Calculated properties

| formula | symmetry | case | method | remark | result | experimental value |
|---|---|---|---|---|---|---|
| BaCaAl$_7$Ga | P2 | biaxial ε$_∥$ = +2%, (010) plane | DFT-PBE | - | volume 23.1 Å³/atom | - |
| SnCdSe2 | P4/mmm | - | DFT-r2SCAN | - | density of states within about 0.2 eV of the Fermi level 0.163 states/eV per atom; mean Fermi velocity 7.641 10⁵ m/s | - |
| niobium ditelluride | - | isolated sheet | DFT (LDA) | - | work function 5.30 eV | - |
| Pb2HfTiO6 | P4/mmm | at 3 GPa | DFT-PBEsol | - | theoretical band gap 1.60 eV | - |
| face-centered cubic ruthenium | - | - | DFT (LDA) | - | bulk modulus 362 GPa | Ru (P63/mmc): bulk modulus 310.6 GPa (single crystal, 298 K, Reuss value from single-crystal elastic constants) |
| 8H-silicon carbide | - | -4.5% strain along [0001], no Poisson relaxation | GFN1-xTB (tight binding) | - | hole mass (harmonic mean over directions) 0.755 m_e; energy relative to the unstrained cell 33.99 meV/atom; uniaxial stress, positive in tension -22.07 GPa | unstrained SiC (α, P63mc): hole mass 1 m_e (weighted average) |
| ScGa$_2$AlO$_6$ | Cm | - | LAK | - | hole mass (harmonic mean over directions) 2.453 m_e | - |
| SnSb$_2$Te$_4$ | R$\bar{3}$m | ε_[11$\bar{2}$0] = -3.6%, uniaxial | rev-vdW-DF2 | - | lattice constant c 42.15 Å; density 6.426 g/cm³; mean distance to the nearest neighbour 3.062 Å; shortest distance from Te to its first shell of neighbours 3.004 Å; longest distance from Te to its first shell of neighbours 3.194 Å; mean transverse strain 1.157 % | unstrained SnSb2Te4 (R-3m): a = 4.298, c = 41.43 Å (powder, synchrotron X-ray diffraction); unstrained SnSb2Te4 (trigonal, R-3m): density 6.493 g/cm³ (calculated from lattice parameters) |
| LiAgCl$_2$ | Pmn2$_1$ | - | PBE0@PBE | - | theoretical smallest direct gap 4.680 eV | - |
| LaFe4Sb12 | Im-3 | - | TPSS | - | net moment 0.06 μB/atom | - |
| InB3N2As2 | Pmm2 | - | rev-vdW-DF2 | - | energy of formation 0.36 eV/atom | - |
| W$_4$SSe$_7$ | P3m1 | -3% strain along [11$\bar{2}$0], no Poisson relaxation | MACE-MPA-0+D3(BJ) (machine-learned potential) | - | energy relative to the unstrained cell 12.31 meV/atom; uniaxial stress, positive in tension -6.715 GPa | - |
| C14 Laves phase NbFe$_2$ | - | - | DFT-PBEsol | doubtful | density of states within about 0.4 eV of the Fermi level 1.292 states/eV per atom; spin polarisation near the Fermi level 1.57 %; largest spin moment on one atom 0.964 μB | - |
| 2H-SnS2 | P-3m1 | -1% uniaxial strain along [1-100] | PBE+D3(BJ) | - | mean transverse strain 0.292 % | - |
| WMo3S8 | P-6m2 | - | DFT (LDA) | doubtful | mean electron mass 0.68 m_e | - |
| WGeSi | Cmcm | +1.6% uniaxial strain along [100] | PET-OMAD-S (machine-learned potential) | - | volume 14.3 Å³/atom | - |
| wurtzite GaSb | P63mc | - | DFT-r2SCAN | doubtful: it includes the strain energy of another functional's geometry | energy of formation -0.22 eV/atom | GaSb (F-43m): formation enthalpy -41.8 kJ/mol, or -0.217 eV/atom (298 K) |
| CaGa$_2$Al$_2$ | C2/m | lattice parameters set to SrGa$_2$Al$_2$ values | rVV10 | doubtful | density of states within about 0.2 eV of the Fermi level 0.257 states/eV per atom | - |
| SnC3O8 | P3m1 | - | PBE0@PBE | - | theoretical band gap 3.94 eV | - |
| barium iron niobate | P4/mmm | - | CHGNet 0.3.0 (machine-learned potential) | - | shear modulus (Hill average) 62.33 GPa; Young's modulus (Hill average) 161.2 GPa; elastic constant C11 247.8 GPa; elastic constant C12 90.41 GPa; elastic constant C13 83.00 GPa; elastic constant C33 176.1 GPa | - |
| Sr$_2$SnPbO$_6$ | I4/m | - | DFT (LDA) | - | mean electron mass 0.24 m_e | - |
| Cd$_2$AsI | R3m | - | PBE+D3(BJ) | - | density 5.371 g/cm³; mean distance to the nearest neighbour 2.680 Å; lattice constant a 4.506 Å; lattice constant c 22.51 Å; mean distance from the Cd site to its first shell of neighbours 2.589 Å | - |
| Ge$_3$TiO$_8$ | C2/m | lattice parameters set to Ge$_3$SiO$_8$ values | DFT-HSE06 | - | theoretical smallest direct gap 4.051 eV | - |
| BaSr$_3$Si$_4$N$_8$ | Cm | biaxial ε$_∥$ = +3%, (001) plane | CHGNet 0.3.0 (machine-learned potential) | - | volume 14.9 Å³/atom | - |